Stillinger-Weber (force field) gives 4H-ZnS (space group P63mc) (-1.6% biaxial strain in the (0001) plane) a lowest ω_opt(Γ) (< 0 if imaginary) of 56.65 cm⁻¹. GGA-PBE predicts that ordered Ga0.4In0.6P0.6As0.4 (space group #44) has a formation enthalpy of -0.3 eV per atom. HSE predicts that a 2D form of GeSSe (remark: doubtful: the step to a band edge, which was taken from another method's bands, may not hold here) has a theoretical minimum direct energy gap of 1.429 eV. rev-vdW-DF2 gives CdSnO2 (space group #99) (using the PbSnO2 cell parameters) a lowest ω_opt(Γ) (< 0 if imaginary) of 112.5 cm⁻¹. GGA-PBE gives Bi2TiAlO6 (space group #123) a density of states within about 0.2 eV of the Fermi energy of 0.290 states/eV per atom. PBE+D3(BJ) predicts that K3ClBr2 (space group #156) (ordered P3m1 structure with 31% unlike-atom pairs) (remark: doubtful: it includes the strain energy of another functional's geometry) has an energy per atom referenced to the P-6m2-ordered phase with 38% unlike pairs of 0.727 meV atom⁻¹. HSE predicts that CsK2ScV2O8 (space group P-3m1) has a theoretical minimum direct energy gap of 4.668 eV. r²SCAN predicts that oP10-FeB4 ((010) in-plane biaxial strain of +3%) has a density of states within about 0.2 eV of the Fermi energy of 0.297 states/eV per atom. GGA-PBEsol gives ordered CdS0.5Se0.5 (space group #115) (remark: without LO-TO splitting) a top zone-centre optical mode of 251 cm⁻¹. GGA-PBE predicts that VAg3 (space group Pm-3m) (+0.5% uniaxial strain along [111]) has a density of states within about 0.2 eV of the Fermi energy of 0.689 states/eV per atom, an average electron speed at the Fermi level of 3.345 10⁵ m/s, a DOS spin polarization near EF of 38.39 %, a highest spin moment of any atom of 2.766 μ_B, an E(ε) − E(0) of 0.148 meV atom⁻¹ and a uniaxial stress σ (positive in tension) of 0.567 GPa. PBE+D3(BJ) gives thortveitite-type In2Si2O7 ((100) in-plane biaxial strain of +1.5%) (remark: doubtful) a direction-averaged hole mass mh (harmonic mean) of 2.060 m0. PBE+D3(BJ) predicts that KI (space group #194) (at a pressure of 3 GPa) has a cell volume per atom of 37 A^3/atom. Measurements on KI (Fm-3m) at ambient pressure find a volume of 44.09 Å³/atom (diffraction).